First-principles data

[r2SCAN meta-GGA] ordered Ta0.5Nb1.5GaC (space group #156): mean atomic volume = 14.4 Å3/atom
[r2SCAN meta-GGA] Ni3Fe7 (space group #123): mean atomic volume = 11.5 Å3/atom
[r2SCANh] Zn2GaO2N (space group Cmc21): mean atomic volume = 11.6 Å3/atom
[r2SCAN+rVV10] GeAsTe3 (space group #11): mean atomic volume = 28.6 Å3/atom
[HSE06+D3] LaI2Br (space group Cmc21): mean atomic volume = 34.3 Å3/atom
[r2SCAN+rVV10] Ca3Al3N5 (space group P-1): mean atomic volume = 13.1 Å3/atom
[r2SCAN meta-GGA] Pd5Si (space group #12): mean atomic volume = 14.6 Å3/atom
[r2SCAN meta-GGA] ullmannite-type NiSbSe: mean atomic volume = 19.0 Å3/atom; vs experiment: volume = 18.79 Å³/atom (diffraction)
[r2SCAN meta-GGA] Pb3Zr5O (space group #193): mean atomic volume = 20.5 Å3/atom
[r2SCAN meta-GGA] ZnSrBr4 (space group #88): mean atomic volume = 30.2 Å3/atom
[HSE06 hybrid DFT] Be4Te3Se (space group I-42m): mean atomic volume = 20.9 Å3/atom
[r2SCAN+rVV10] Na2Ge2S5 (space group Cmcm): mean atomic volume = 23.8 Å3/atom; vs experiment: volume = 24.11 Å³/atom (diffraction)